Calculated properties

| Compound | Symmetry | Case | Method | Average volume per atom [Å³ per atom] | measured |
|---|---|---|---|---|---|
| InB2N2P | P3m1, #156 | - | PBE | 11.4 | - |
| Sn2Ge2SeSTe2 | Pm, #6 | (001) biaxial strain, ε = +3% | r2SCAN+rVV10 | 28.1 | - |
| Al2CoTi | P4/mmm, #123 | - | PET-OMat-S (machine-learned potential) | 14.1 | - |
| In6As5N | P31m, #157 | (0001) biaxial strain, ε = -1.2% | LDA | 24.6 | - |
| InZn2LaAs | P4/nmm, #129 | - | WC | 21.5 | - |
| Ni2WTiSi4 | P2/m, #10 | - | PET-OMat-S (machine-learned potential) | 13.4 | - |
| V3Pt | Pm-3n | - | PET-MAD-S 1.6 (machine-learned potential) | 13.7 | volume 13.89 Å³/atom (diffraction) |
| RuTa | P4/mmm, #123 | (001) biaxial strain, ε = -1% | PBE | 15.9 | unstrained RuTa (P4/mmm): volume 15.96 Å³/atom (diffraction) |
| Nb2CN | P4/nmm, #129 | uniaxially strained by -0.8% along [001] | r²SCAN | 10.9 | - |
| α-cristobalite SiO2 | - | - | BKS (force field) | 13.2 | volume 14.40 Å³/atom (338 K, diffraction) |
| Ni3Sb | Pm-3m, #221 | - | MACE-MPA-0 (machine-learned potential) | 12.9 | Ni3Sb (Pmmn): volume 13.02 Å³/atom (diffraction) |
| SnSiGe2 | P3m1, #156 | (0001) biaxial strain, ε = -2% | LDA | 23.0 | - |
| rutile SnO2 | P42/mnm, #136 | - | LAK | 12.2 | volume 11.91 Å³/atom (diffraction) |
| Hg4CsAs3 | P4/mmm, #123 | - | PET-MAD-S 1.6 (machine-learned potential) | 28.9 | - |
| Li3SeS2 | P4/mmm, #123 | at 5 gigapascals | PET-OMat-S (machine-learned potential) | 14.6 | - |
| Pb6O | P-31c, #163 | (0001) biaxial strain, ε = -2% | PBEsol | 26.1 | - |
| fcc Pd | - | - | GFN1-xTB (tight binding) | 15.8 | volume 14.75 Å³/atom (diffraction) |
| Ga4PSb3 | P-4m2 | - | PBEsol | 26.2 | - |
| WN | Fm-3m, #225 | - | PBEsol | 10.0 | WN (P-6m2): volume 10.23 Å³/atom (diffraction) |
| MoWN2 | P3m1, #156 | (0001) biaxial strain, ε = -3% | PET-OMat-S (machine-learned potential) | 9.8 | - |
| Al4P2AsSb | Pmm2, #25 | - | PBE+D3 | 23.3 | - |
| CdCl2 | R-3m | - | r2SCAN+D3(BJ) | 24.7 | volume 24.94 Å³/atom (diffraction) |
| Ga2Cr2BaO7 | C2/c, #15 | - | PBE+U | 16.0 | - |
| Si2CGe | P-4m2, #115 | (001) biaxial strain, ε = -1% | GFN1-xTB (tight binding) | 16.1 | - |